Compound & Space group & System & lab value & Method & Remark & Result \\
\hline
cubic Au2Ge (gold germanide) & Fm-3m & - & - & PET-OMat-S (machine-learned potential) & - & average volume per atom 20.2 Å³ per atom \\
monoclinic gold(III) chloride (AuCl3) & P21/c & (001)-plane biaxial strain: +2.25% & - & HSE06+D3(BJ) & - & calculated Eg^dir 2.549 eV; median energy of optical transitions 6.063 eV \\
orthorhombic V-Pt compound VPt3 & Pmmn & - & VPt3 (I4/mmm): formation enthalpy = -110 kJ/mol, or -0.284 eV/atom (direct synthesis calorimetry at 1473 K) & PBEsol & - & formation energy -0.48 eV/atom \\
PtTe2 & P63mc & - & - & v2-sregTM & - & DOS near EF (about ±0.2 eV) 0.339 states/eV per atom \\
MgIn2Se2Te2 & C2 & -3.6% biaxial strain in the (001) plane & - & SevenNet-0 (machine-learned potential) & - & strain energy per atom 13.81 meV per atom; avg. in-plane stress (+ = tension) -1.804 GPa \\
tetragonal Mn4HgO5 (manganese mercury oxide) & I4/m & ferromagnetically ordered & - & mBEEF & - & magnetic moment 1.93 μB/atom \\
Lu2ZnNi2 & Immm & -4.5% uniaxial strain along [100] & - & HISS & - & DOS near EF (about ±0.2 eV) 0.478 states/eV per atom; strain energy per atom 11.55 meV per atom; uniaxial stress (tension positive) -4.628 GPa \\
orthorhombic SrCaTi2O6 (strontium calcium titanium oxide) & Pmn21 & - & - & SevenNet-0 (machine-learned potential) & - & formation energy -3.18 eV/atom \\
orthorhombic Sc-Rh-Al compound ScRh4Al3 & Pmmm & keeping the ScRh4Ga3 lattice & - & r²SCAN & - & DOS near EF (about ±0.2 eV) 0.277 states/eV per atom \\
Y4Ag3Zn & P4/mmm & -2% biaxial strain in the (001) plane & - & PET-MAD-S 1.6 (machine-learned potential) & - & strain energy per atom 5.728 meV per atom; avg. in-plane stress (+ = tension) -1.941 GPa \\
triclinic C7H7IO4 & P-1 & - & - & r2SCAN+D3(BJ) & doubtful & me* 7.42 m0 \\
tetragonal SiH8 & I-4m2 & 1 GPa & - & evGW0@r2SCAN & - & calculated band-gap energy 11.20 eV \\
hexagonal NaNbS2 (sodium niobium sulfide) & P-6m2 & (0001)-plane biaxial strain: -2% & unstrained NaNbS2 (P63/mmc): volume = 17.81 Å³/atom (diffraction) & HSE06 & - & average volume per atom 17.2 Å³ per atom \\
monoclinic GeBiSe & C2/m & - & - & B3PW91 & doubtful & calculated band-gap energy 0.66 eV \\
orthorhombic Al4NP2Sb & Pmm2 & keeping the Ga4NP2Sb lattice & - & PBEsol & - & DOS near EF (about ±0.2 eV) 0.202 states/eV per atom \\
orthorhombic C3H7NO2Se & P212121 & - & - & MACE-MPA-0+D3(BJ) (machine-learned potential) & - & lowest optical phonon frequency at Γ (imaginary shown as negative) 42.03 1/cm \\
tetragonal GaIn2BP4 & I-42m & - & - & r²SCAN & - & crystallographic density Dx 4.454 g/cm³; nearest-neighbor distance averaged over all atoms 2.204 angstrom; a 5.403 angstrom; lattice parameter c 11.09 angstrom; mean distance between the P site and its first-shell neighbors 2.033 angstrom \\
rhombohedral Ti-Ni compound Ti7Ni6 & R-3m & - & - & r²SCAN & - & DOS near EF (about ±0.4 eV) 1.156 states/eV per atom \\
tetragonal Li-Nb-Pt compound LiNbPt2 & P4/mmm & - & - & r²SCAN & - & B0 146 GPa \\
monoclinic CdCu2GeSe3Te & Cm & - & - & LDA & doubtful: it includes the strain energy of another functional's geometry & formation energy -0.24 eV/atom \\
monoclinic TaV5O12 (tantalum vanadium oxide) & C2/m & - & - & r²SCAN & - & calculated band-gap energy 0.00 eV \\
monoclinic InGa3Al4As8 (indium gallium aluminum arsenide) & C2 & - & - & TM & - & calculated band-gap energy 1.08 eV \\
tetragonal Co-Ir compound Co5Ir & P4/mmm & - & - & LDA & doubtful & magnetocrystalline anisotropy energy E_MCA (positive favors an easy axis) -0.299 meV per atom; uniaxial magnetocrystalline anisotropy constant Ku (positive for easy axis) -4.322 MJ/m³ \\
orthorhombic ordered Sr0.5Ca0.5Se2 & Imma & - & - & PBEsol & - & DOS near EF (about ±0.4 eV) 0.347 states/eV per atom; energy relative to the ordered C2/m structure -1.916 meV per atom \\
rhombohedral LaSn2BiO6 (lanthanum tin bismuth oxide) & R-3 & +1% uniaxial deformation along [11-20] & - & optB88-vdW & - & me* 0.72 m0 \\
tetragonal Ba-Au-Zn-Ga compound Ba2Au4Zn3Ga & P-4m2 & (001)-plane biaxial strain: +1.5% & - & PBEsol & - & average volume per atom 22.1 Å³ per atom \\
rhombohedral Ga3N2P & R32 & - & - & r2SCAN+rVV10 & - & me* 0.24 m0 \\
tetragonal SnMg2SiN4 & I-42m & -0.5% uniaxial deformation along [001] & - & r²SCAN & - & median energy of optical transitions 7.680 eV; strain energy per atom 0.179 meV per atom; uniaxial stress (tension positive) -0.849 GPa \\
orthorhombic SrCu3O4 (strontium copper oxide) & Cmmm & - & - & r2SCAN+rVV10 & - & formation energy -1.36 eV/atom \\
orthorhombic W2Mo2CrC5 (tungsten molybdenum chromium carbide) & Amm2 & (001)-plane biaxial strain: -4.5% & - & TPSS & - & DOS near EF (about ±0.2 eV) 0.195 states/eV per atom \\
hexagonal Na3LiGa4C4 (sodium lithium gallium carbide) & P-6m2 & - & - & PET-OMAD-S (machine-learned potential) & without LO-TO splitting & highest-frequency Γ mode without LO–TO splitting 726 1/cm \\
monoclinic TiPbAs2O8 & C2/m & - & - & PBEsol & - & formation energy -1.70 eV/atom \\